First-principles data

With HSE, we obtain for BrINbO [C2, #5] a calculated direct gap E$_g$^dir of 1.87 eV, a calculated band-gap energy (incl. SOC) of 1.54 eV and a calculated smallest same-k valence-to-conduction gap with SOC of 1.78 eV.
With HSE, we obtain for Ac$_6$MoO$_{12}$ [R$\bar{3}$, #148] a calculated direct gap E$_g$^dir of 3.63 eV, a calculated band-gap energy (incl. SOC) of 3.50 eV and a calculated smallest same-k valence-to-conduction gap with SOC of 3.53 eV.
Calculations on AuIrS2 [R-3m] with HSE yield a calculated direct gap E$_g$^dir of 2.51 eV, a calculated band-gap energy (incl. SOC) of 2.09 eV and a calculated smallest same-k valence-to-conduction gap with SOC of 2.51 eV.
Calculations on AgBr$_6$Ta [C2/m, #12] with HSE yield a calculated direct gap E$_g$^dir of 1.81 eV, a calculated band-gap energy (incl. SOC) of 1.76 eV and a calculated smallest same-k valence-to-conduction gap with SOC of 1.76 eV.
Calculations on half-Heusler AgMgSb with HSE yield a calculated direct gap E$_g$^dir of 0.88 eV, a calculated band-gap energy (incl. SOC) of 0.67 eV and a calculated smallest same-k valence-to-conduction gap with SOC of 0.69 eV. Measurements on AgMgSb (I-4c2) find a band gap of 0.16 eV (estimate from experiment).
With HSE, we obtain for CuNiAlF6 [P-31c] a calculated direct gap E$_g$^dir of 3.05 eV.
With HSE, we obtain for Ga4SnSe7 [Pc] a calculated direct gap E$_g$^dir of 2.72 eV, a calculated band-gap energy (incl. SOC) of 2.59 eV and a calculated smallest same-k valence-to-conduction gap with SOC of 2.62 eV. Experimentally, it has a band gap of 2.55 eV (monoclinic, single crystal).
With HSE, we obtain for C$_{22}$H$_{26}$CdN$_8$O$_6$ [P$\bar{1}$, #2] a calculated direct gap E$_g$^dir of 4.46 eV and a calculated band-gap energy (incl. SOC) of 4.45 eV.
Calculations on ordered AgIn$_{0.5}$Ga$_{0.5}$TeSe [C2, #5] with HSE yield a calculated direct gap E$_g$^dir of 1.15 eV, a calculated band-gap energy (incl. SOC) of 0.96 eV and a calculated smallest same-k valence-to-conduction gap with SOC of 0.96 eV.
With HSE, we obtain for CdO$_6$PbSe$_2$ [R$\bar{3}$, #148] a calculated direct gap E$_g$^dir of 4.32 eV, a calculated band-gap energy (incl. SOC) of 3.86 eV and a calculated smallest same-k valence-to-conduction gap with SOC of 3.86 eV.
Calculations on Sr2MnZrO6 [Fm-3m] with GW (G0W0 from r²SCAN) yield a calculated direct gap E$_g$^dir of 3.69 eV, a calculated band-gap energy (incl. SOC) of 3.65 eV, a Z(VBM) of 0.71 and a spectral weight of the quasiparticle peak at the CBM of 0.72.
Calculations on KLuS$_4$Si [P2$_1$, #4] with r²SCAN yield a calculated direct gap E$_g$^dir of 3.37 eV.
Calculations on I$_4$Na$_2$Sr [Imma, #74] with r²SCAN+rVV10 yield a calculated direct gap E$_g$^dir of 4.42 eV and a calculated band-gap energy (incl. SOC) of 4.14 eV.
With HSE, we obtain for NaBi2US6 [R3] a calculated direct gap E$_g$^dir of 2.31 eV.
Calculations on Cl$_4$HgNa$_2$ [Cmmm, #65] with HSE yield a calculated direct gap E$_g$^dir of 3.75 eV, a calculated band-gap energy (incl. SOC) of 3.71 eV and a calculated smallest same-k valence-to-conduction gap with SOC of 3.71 eV.
With HSE, we obtain for NdHoCl3 [C2/m] (remark: 4f levels left out) a calculated direct gap E$_g$^dir of 1.22 eV.